DFT-PBEsol gives InGaSb2 (space group #8) a formation energy of 0.0 eV atom⁻¹.

LAK predicts that Sb substituting for Ge in SiGe2N4 (space group I-42d) (1 in 8) (remark: doubtful: it includes the strain energy of another functional's geometry) has a substitutional energy of 3.6 eV.

DFT-PBE gives the (001) facet of GeSiO4 (space group #4) (14.3 Å thin film) a CBM depth below vacuum of 5.5 eV.

optB88-vdW predicts that the (010) facet of VWSi4 (space group #65) (3.9 Å thin film) (remark: doubtful: it includes the strain energy of another functional's geometry) has an E_surf of 2.2 J/m².

GFN1-xTB (tight binding) gives In2GaAlP3As (space group #8) an atomic volume of 24 A^3/atom.

MACE-MPA-0 (machine-learned potential) gives Te substituting for Cl (Te_Cl) in a sheet of Ge4P2BrCl (1 in every 4 substituted) a substitutional energy of 1.0 eV.

PBE+D3(BJ) gives the (11-20) surface of MgZnO2 (space group R3m) (8.1 Å film) an E_vac − E_VBM of 5.2 eV.

DFT-PBEsol gives the (001) surface of MnS2 (space group Fd-3m) (9.3 Å film) a mean nearest-neighbour (NN) spacing of 2.243 Å, a z_max − z_min of the slab's atomic positions of 6.912 Å and a shortest interatomic distance d_min of 2.175 Å.

When Pb (Fm-3m) is measured, the work function is 3.97 eV (photoelectric). optB88-vdW predicts that the (0001) surface of hcp Pb (space group P63/mmc) (17.5 Å film) has a vacuum work function of 3.8 eV.

In experiments on AgGaSeS (alloy, I-42d), the band gap is 2.33 eV (nanostructure, UV-vis absorption edge extrapolation). HSE06@PBE gives AgGaSeS (space group #24) a theoretical bandgap energy of 1.8 eV.

DFT (LDA) gives the (100) surface of C54 TiSi2 (space group Fddd) (4.8 Å film) a N(E) within ~0.2 eV of E_F of 0.655 states/eV per atom.

DFT (LDA) predicts that the (010) surface of LiSrSb (space group Pnma) (4.7 Å film) has a mean nearest-neighbour (NN) spacing of 2.861 Å, a z_max − z_min of the slab's atomic positions of 2.939 Å and a shortest interatomic distance d_min of 2.803 Å.